Task: estimate the EAM (force field) result for WTi₂Zr in #123.
Answer: cell volume per atom 17.9 Å^3/atom

Q: What does DFT (LDA) give for Au2Pb in Fd-3m (-1% biaxial strain in the (001) plane)?
A: The cell volume per atom is 20.4 Å^3/atom.
When unstrained Au2Pb (Fd-3m) is measured, the volume is 20.75 Å³/atom (diffraction).

Task: estimate the DFT-PBEsol result for NiK₄P₂ in #166 (remark: not the ground state).
Answer: cell volume per atom 32.0 Å^3/atom

Q: What does r²SCAN-L give for Sn₂Zr₃HfAs₂ in #156?
A: The cell volume per atom is 22.4 Å^3/atom.

Q: What does rVV10 give for AlCo₂Si in #225 (ferromagnetic order)?
A: The cell volume per atom is 11.2 Å^3/atom.

Task: estimate the DFT-HSE06 result for TaNaF₆ in #132.
Answer: cell volume per atom 14.4 Å^3/atom

Q: What does MACE-MPA-0 (machine-learned potential) give for BaMn2As2 in I4/mmm (+1% biaxial strain in the (100) plane)?
A: The cell volume per atom is 20.8 Å^3/atom.

Task: estimate the DFT-PBEsol result for WBa₂O₅ in #62.
Answer: cell volume per atom 15.0 Å^3/atom

Task: estimate the DFT-PBEsol result for Sr2FeAsO6 in I4/m (spins alternating (001) planes).
Answer: cell volume per atom 11.4 Å^3/atom

Task: estimate the DFT-PBEsol result for Ag₃AsS₄ in #31.
Answer: cell volume per atom 21.7 Å^3/atom
Experiment gives Ag3AsS4 (Pmn21) a volume of 22.33 Å³/atom (diffraction).

Q: What does DFT-r2SCAN give for AgGaS2 in P3m1?
A: The cell volume per atom is 18.9 Å^3/atom.
Experimentally, AgGaS2 (I-42d) has a volume of 21.15 Å³/atom (diffraction).

Q: What does MACE-MPA-0 (machine-learned potential) give for ZrB2C in R-3m?
A: The cell volume per atom is 10.2 Å^3/atom.

Task: estimate the DFT-r2SCAN result for PbTi₂BaO₆ in #123.
Answer: cell volume per atom 12.5 Å^3/atom

Task: estimate the DFT-PBEsol result for ZrGe₂O₆ in #162.
Answer: cell volume per atom 10.5 Å^3/atom

Task: estimate the DFT-PBEsol result for ReRbO₄ in #88.
Answer: cell volume per atom 18.7 Å^3/atom

Q: What does vdW-DF3-opt1 give for GaB₃N₂As₂ in #187?
A: The cell volume per atom is 16.8 Å^3/atom.

Task: estimate the DFT-r2SCAN result for Al₃N₂As in #119 (-0.75% biaxial strain parallel to (001)).
Answer: cell volume per atom 13.6 Å^3/atom

Task: estimate the r²SCAN0 result for GaNa₂H₅ in #123.
Answer: cell volume per atom 12.1 Å^3/atom

Q: What does r²SCAN+D3(BJ) give for Ni5AlSe2 in I4/mmm (+2.25% biaxial strain in the (001) plane)?
A: The cell volume per atom is 14.5 Å^3/atom.

Q: What does DFT-r2SCAN give for AuNaSe in #63?
A: The cell volume per atom is 25.1 Å^3/atom.

Q: What does rigid-ion Morse (force field) give for calcium ferrite-type CaAl2O4 in Pnma?
A: The cell volume per atom is 9.4 Å^3/atom.
In the lab, CaAl2O4 (P21/c) shows a volume of 12.73 Å³/atom (diffraction).

Task: estimate the r²SCAN+D3(BJ) result for C₅H₅BrNO₄Re in #2 (pressure: 1 GPa).
Answer: cell volume per atom 11.5 Å^3/atom
Measurements on C5H5BrNO4Re (P-1) at ambient pressure find a volume of 12.58 Å³/atom (293 K, diffraction).

Q: What does HSE12s give for Ta2W3Mo2 in R-3m (+1% biaxial strain in the (0001) plane)?
A: The cell volume per atom is 16.3 Å^3/atom.

Q: What does PET-OMat-S+D3(BJ) (machine-learned potential) give for Mo₃S₂Se₄ in #8 (+1.5% biaxial strain parallel to (001))?
A: The cell volume per atom is 19.3 Å^3/atom.